Crystal & Space group & Case & Method & Remark & Result & expt. \\
\hline
Ru$_{15}$SSi$_{16}$ & R3, #146 & - & r2SCAN & - & calculated width of the largest electronic gap close to E$_{F}$ 0.233 eV; calculated ε(lowest unoccupied) − ε(highest occupied) 0.000 eV & - \\
BaNb$_{2}$O$_{6}$ & Pbam, #55 & Ru$_\text{Nb}$, on 1 of 8 sublattice sites & HSE06 & - & calculated width of the largest electronic gap close to E$_{F}$ 2.637 eV; calculated ε(lowest unoccupied) − ε(highest occupied) 2.637 eV; total magnetization of the cell 3 Bohr magnetons; highest spin magnetic moment among all atomic sites 1.719 Bohr magnetons & undoped BaNb2O6 (C2221): band gap 3.77 eV (powder, diffuse reflectance) \\
KIn$_{5}$S$_{8}$ & C2/m, #12 & Va$_\text{In}^{×}$ (site 3 of 3), 28-atom simulation cell & PBEsol+D3(BJ) & doubtful: the cell, or its vacuum, may be too small for this result & calculated width of the largest electronic gap close to E$_{F}$ 0.993 eV; calculated ε(lowest unoccupied) − ε(highest occupied) 0.063 eV & - \\
RbMg$_{4}$Sb$_{3}$ & R$\bar{3}$m, #166 & - & optB88-vdW & - & calculated width of the largest electronic gap close to E$_{F}$ 0.730 eV; calculated ε(lowest unoccupied) − ε(highest occupied) 0.730 eV & - \\
LaCO & C2/m & Y substituting for La, 1 in 8 & HSE06 & - & calculated width of the largest electronic gap close to E$_{F}$ 4.445 eV; calculated ε(lowest unoccupied) − ε(highest occupied) 4.445 eV & - \\
BiTe$_{2}$Br$_{4}$ & P$\bar{1}$, #2 & - & HSE06+D3(BJ) & - & calculated width of the largest electronic gap close to E$_{F}$ 1.460 eV; calculated ε(lowest unoccupied) − ε(highest occupied) 1.460 eV & - \\
chalcopyrite AgGaS2 & I-42d & Au substituting for Ag, 1 in 8 & DD-RSH-CAM & - & calculated width of the largest electronic gap close to E$_{F}$ 2.408 eV; calculated ε(lowest unoccupied) − ε(highest occupied) 2.408 eV & undoped AgGaS2 (chalcopyrite, I-42d): band gap 2.73 eV (300 K) \\
ScNiF$_{5}$ & C2/c, #15 & Va$_\text{Ni}^{×}$, 28-atom simulation cell & DSH & not the ground state; doubtful: the run may have ended in a false, metastable or unconverged electronic or spin state & calculated width of the largest electronic gap close to E$_{F}$ 4.630 eV; calculated ε(lowest unoccupied) − ε(highest occupied) 4.630 eV; total magnetization of the cell 4 Bohr magnetons; highest spin magnetic moment among all atomic sites 1.855 Bohr magnetons & - \\
Hf2ZrSiC4 & P3m1 & neutral Hf vacancy (site 2 of 2), 32-atom cell & r2SCAN & - & calculated width of the largest electronic gap close to E$_{F}$ 0.753 eV; calculated ε(lowest unoccupied) − ε(highest occupied) 0.161 eV & - \\
Mo$_{4}$S$_{5}$Te$_{3}$ & Pm, #6 & S$_\text{i}^{×}$, 24-atom simulation cell & rev-vdW-DF2 & - & calculated width of the largest electronic gap close to E$_{F}$ 0.347 eV; calculated ε(lowest unoccupied) − ε(highest occupied) 0.347 eV & - \\
UNiO$_{4}$ & Imma, #74 & - & TASK & - & calculated width of the largest electronic gap close to E$_{F}$ 1.085 eV; calculated ε(lowest unoccupied) − ε(highest occupied) 1.085 eV & - \\
InGa$_{3}$P$_{2}$As$_{2}$ & P3m1, #156 & - & PBE0 & - & calculated width of the largest electronic gap close to E$_{F}$ 2.057 eV; calculated ε(lowest unoccupied) − ε(highest occupied) 2.057 eV & - \\
MgCd$_{5}$Te$_{6}$ & P$\bar{4}$m2, #115 & Mg$_\text{Cd}^{×}$ (site 1 of 3), 24-atom simulation cell & HSE06 & - & calculated width of the largest electronic gap close to E$_{F}$ 1.844 eV; calculated ε(lowest unoccupied) − ε(highest occupied) 1.844 eV & - \\
ZrGeO$_{4}$ & C2/c, #15 & Ru$_\text{Zr}$, on 1 of 4 sublattice sites & DD-RSH-CAM & doubtful & calculated width of the largest electronic gap close to E$_{F}$ 3.683 eV & - \\
tetragonal SrMoO$_{4}$ & - & Y$_\text{Mo}$, 25% Y doping & PBEsol & - & calculated width of the largest electronic gap close to E$_{F}$ 2.423 eV; calculated ε(lowest unoccupied) − ε(highest occupied) 0.122 eV & - \\
MgZnO2 & Cmmm & neutral Zn vacancy (site 2 of 2), 24-atom cell & HSE06 & doubtful: the moment doesn't fit the electron count, so bands are partly filled on this k-mesh & calculated width of the largest electronic gap close to E$_{F}$ 2.342 eV; calculated ε(lowest unoccupied) − ε(highest occupied) 0.000 eV; total magnetization of the cell 1 Bohr magnetons; highest spin magnetic moment among all atomic sites 0.196 Bohr magnetons & Mg0.5Zn0.5O (alloy): band gap 4.5 eV (film, metastable solid solution) \\